Calculated properties

Within r²SCAN, MgZnO<sub>2</sub> (#12) (+3% (001) biaxial strain, out-of-plane dimension fixed) is found to have a calculated min. direct gap of 2.696 eV. In experiments on MgZnO2 (alloy, P63mc), the band gap is 4.5 eV (film). Zr<sub>3</sub>Si<sub>3</sub>N<sub>8</sub> (#166) (cell parameters taken from Zr<sub>3</sub>Ge<sub>3</sub>N<sub>8</sub>) was studied in GGA-PBEsol (remark: without LO-TO splitting), where its top zone-centre optical mode equals 796 cm-1. Within SevenNet-0 (machine-learned potential), CuZn<sub>3</sub>O<sub>4</sub> (#44) (remark: doubtful: it relaxed to a cell whose proportions differ from the given one's by over 8%; without LO-TO splitting) is found to have a top zone-centre optical mode of 507 cm-1. t-HfO<sub>2</sub> was studied in GGA-PBEsol, where its conduction-band effective mass equals 0.84 m_0. Within GGA-PBE, ScAlN<sub>2</sub> (#164) (+3.6% shear deformation between [1-100] and [0001]) is found to have a calculated min. direct gap of 1.301 eV. Within HSEsol, rhombohedral perovskite RbGeI<sub>3</sub> (+3% (10-10) biaxial strain) is found to have a calculated E<sub>g</sub> of 0.82 eV. Within HSE06@PBE, Al<sub>2</sub>O<sub>3</sub> (#160) (+0.75% (0001) biaxial strain) is found to have a calculated min. direct gap of 5.906 eV. Experimentally, unstrained Al2O3 (α (sapphire), R-3c) has a band gap of 8.8 eV. Li3Bi (Fm-3m) (at 2 GPa) was studied in PET-OMat-S (machine-learned potential), where its average volume per atom equals 17.8 Å3/atom. B2NP (R3m) (-1% biaxial strain in the (0001) plane) was studied in LDA, where its lattice strain perpendicular to the (0001) planes equals 0.298 %. NiCl<sub>2</sub> (#164) was studied in vdW-DF-cx, where its average volume per atom equals 19.1 Å3/atom. In experiments on NiCl2 (R-3m), the volume is 20.31 Å³/atom (diffraction). ε-HFeO<sub>2</sub> was studied in HSE03, where its calculated E<sub>g</sub> equals 2.38 eV. CaCuF<sub>4</sub> (#140) was studied in GGA-PBE (remark: doubtful), where its directionally averaged hole effective mass (harmonic mean) equals 8.942 m_0. Within GGA-PBE, BaCuF4 (Cmc21) (-2% uniaxial strain along [100]) is found to have a calculated E<sub>g</sub> of 0.00 eV. Within AM05, ZnGeN2 (Pmn21) is found to have an average volume per atom of 11.6 Å3/atom. As measured, ZnGeN2 (Pna21) has a volume of 11.40 Å³/atom (diffraction). Er1 Ni2 Si2 (#139) was studied in GGA-PBEsol, where its electronic density of states near the Fermi level (within about 0.2 eV) equals 1.474 states/eV per atom, its spin polarisation in the vicinity of the Fermi level equals -54.34 % and its max. atomic spin moment m<sub>s</sub> equals 2.585 Bohr magnetons. InB<sub>5</sub>P<sub>2</sub>Sb<sub>4</sub> (#156) was studied in MACE-MPA-0 (machine-learned potential), where its arithmetic mean of the Voigt and Reuss shear moduli equals 42.06 GPa, its Hill-averaged Young's modulus equals 111.9 GPa, its C<sub>11</sub> equals 171.3 GPa, its C<sub>12</sub> equals 79.95 GPa, its C<sub>13</sub> equals 74.35 GPa and its C<sub>33</sub> equals 190.5 GPa.